First-principles data

| Compound | Space group | System | Method | Remark | Result | experimental value |
|---|---|---|---|---|---|---|
| Hf2SnO6 | P-3m1 | - | SCAN | - | average electron effective mass 0.61 m_e | - |
| AsSbSTe2 | - | ultrathin sheet | PBEsol | - | ionisation energy 4.78 eV | - |
| Ag2PdO2 | Immm | +1.2% biaxial strain in the (001) plane | PBE | - | calculated band-gap energy 0.00 eV | - |
| MgZnPI | - | ultrathin sheet, in-plane uniaxial ε = +2%, ⊥ shortest lattice translation | HSE06@PBE | doubtful | electron affinity (EA) 1.90 eV | - |
| TaMoSe4 | - | ultrathin sheet, in-plane uniaxial ε = -3%, ⊥ shortest lattice translation | PBE | - | a 3.432 Å; unit-cell parameter b 5.731 Å; mean nearest-neighbour distance 2.557 Å; geometric thickness (center to center of the outermost atoms) 3.374 Å; minimum distance from Se to its nearest neighbors 2.545 Å; distance from Se to its farthest first-shell neighbor 2.586 Å | - |
| Ga2Al3NP4 | Cm | ε_biax = -0.5% in the (100) plane | PBEsol | - | distance from N to its farthest first-shell neighbor 2.050 Å; lattice strain perpendicular to the (100) planes 0.357 % | - |
| CsLiTaNbO6 | R3m | - | PBEsol | - | mean atomic volume 13.4 A^3/atom | - |
| CoNiSi4 | R-3m | - | PET-OMat-S (machine-learned potential) | - | enthalpy of formation -0.43 eV per atom | - |
| YSc2InN4 | I4/mmm | - | r²SCAN+rVV10 | - | mean atomic volume 12.6 A^3/atom | - |
| SnSi4Ge5 | R3m | +1.6% uniaxial strain along [0001], other dimensions held | GFN1-xTB (tight binding) | - | strain-induced change in total energy 2.482 meV atom⁻¹; applied uniaxial stress (σ > 0 for tension) 2.027 GPa | - |
| FeSi-type RuGe | - | - | GW (G0W0 from PBE) | doubtful: the step to a band edge, which was taken from another method's bands, may not hold here | calculated band-gap energy 0.25 eV | band gap 0.15 eV (B20 cubic, ceramic, electrical resistivity) |
| barium magnesium niobate (Ba3MgNb2O9) | P-3m1 | uniaxial ε_[0001] = -3.6%, ε⊥ = 0 | r²SCAN+rVV10 | - | hole eff. mass (directional harmonic avg.) 1.328 m_e | - |
| GaB5N3As3 | P-6m2 | - | RPBE | - | calculated minimum direct band gap 0.388 eV | - |
| tantalum ditelluride (TaTe2) | - | ultrathin sheet, under an in-plane biaxial strain of +3% | LDA | without LO-TO splitting | highest phonon wavenumber at q = 0 (without LO–TO splitting) 197 cm-1 | - |
| C3Sn | R3m | - | PBE | - | enthalpy of formation 1.49 eV per atom | - |
| PtS | P42/mmc | +1.5% biaxial strain in the (001) plane | WC+SOC | - | calculated band-gap energy 0.46 eV | unstrained PtS (tetragonal, B17, P42/mmc): optical gap 0.8 eV (polycrystal) |